formula, symmetry, functional, result, lab value
Sc2Co, No. 140, PBE+D3, length of lattice vector a 6.213 angstrom; unit cell dimension c 5.546 angstrom, "a = 6.374, c = 5.616 Å (CuAl2 type)"
BeAl6O10, P21/c, HSE06+D3, length of lattice vector a 8.850 angstrom; length of lattice vector b 13.706 angstrom; unit cell dimension c 9.475 angstrom; β angle 90.03 degrees, -
SrMn2As2, P-3m1, revPBE, length of lattice vector a 4.288 angstrom; unit cell dimension c 7.334 angstrom, "a = 4.29, c = 7.24 Å (trigonal, corrugated honeycomb Mn layers, single crystal, 5 K, single-crystal neutron diffraction)"
C40 NbSi2, -, OFR2, length of lattice vector a 4.787 angstrom; unit cell dimension c 6.578 angstrom, "a = 4.8, c = 6.6 Å (hexagonal)"